With PBEsol, we obtain for Sn2ZrTiO6 [Pmm2] a D_calc of 5.801 g/cm3, a mean NN distance of 1.998 Å, a cell parameter a of 3.945 Å, a b of 7.822 Å, a cell parameter along the c axis of 4.384 Å and an average of the 8 shortest interatomic distances from the Sn site of 2.625 Å.

With AM05, we obtain for CuGaBTe4 [I-4] (-3% uniaxial strain along [001], other dimensions held) an electronic density of states near the Fermi level (within about 0.2 eV) of 0.390 states/eV per atom, an energy relative to the unstrained structure of 4.083 meV/atom and an applied uniaxial stress (σ > 0 for tension) of -1.735 GPa.

With LDA, we obtain for InFePBr [P4mm] (remark: doubtful: it includes the strain energy of another functional's geometry) a ΔH_f of -0.06 eV/atom.

With PBEsol, we obtain for Zn2SeTe [P-6m2] (in the Fe2SeTe lattice) (remark: doubtful) an electronic density of states near the Fermi level (within about 0.2 eV) of 0.123 states/eV per atom.

Calculations on Cd4Si3GeN8 [P1] with SevenNet-0+D3(BJ) (machine-learned potential) (remark: without LO-TO splitting) yield a highest-frequency Γ mode without LO–TO splitting of 900 cm⁻¹.

Calculations on ScAlN2 [P3m1] (+3.6% uniaxial strain along [11-20]) with PBE (remark: without LO-TO splitting) yield a highest-frequency Γ mode without LO–TO splitting of 643 cm⁻¹.

With PBE0, we obtain for LiFePO4 [Pnma] (remark: not the ground state) a maximum atom-resolved spin moment of 3.699 Bohr magnetons. In the lab, LiFePO4 (Pnma) shows an ordered moment of 3.93 μB (olivine, single crystal, for Fe, 10 K, single-crystal neutron diffraction).

Calculations on BaMnO3 [P63mc] (+1.5% biaxial strain in the (0001) plane) with WC yield a maximum atom-resolved spin moment of 2.704 Bohr magnetons. In the lab, unstrained BaMnO3 (P63/mmc) shows an ordered moment of 1.31 μB (for Mn, 1.7 K, neutron powder diffraction).

Calculations on In4S3Te3 [C2/m] with r2SCAN+rVV10 yield a V/N of 27.8 A^3/atom.

With PBE+D3(BJ), we obtain for SnO2 [P63mc] a K_0 of 69 GPa. When SnO2 (rutile, P42/mnm) is measured, the bulk modulus is 218 GPa (K' fixed at 7).

With PBEsol, we obtain for MoWO5 [I4mm] (remark: doubtful: it includes the strain energy of another functional's geometry) a ΔH_f of -1.88 eV/atom.

Calculations on GaAl2As3 [P3m1] with PET-MAD-S 1.6 (machine-learned potential) yield a K_0 of 67 GPa.

Calculations on GaB2N2As [P3m1] with PBEsol yield an electronic density of states near the Fermi level (within about 0.2 eV) of 0.052 states/eV per atom.

With revPBE, we obtain for Heusler FeCo2Ge [Fm-3m] a V/N of 12.0 A^3/atom.

Calculations on MnFe2Ni5 [C222] (under biaxial strain of +3% in the (001) plane) with PBEsol yield a V/N of 11.3 A^3/atom.

Calculations on a two-dimensional (2D) nanosheet of LiBiBr4 (-0.5% in-plane biaxial strain) with PBEsol yield an E_vac − E_CBM of 4.48 eV.